DFT results

defect chalcopyrite cadmium gallium telluride by LDA => volume 31 Å^3/atom; vs experiment: volume 31.32 Å³/atom (diffraction)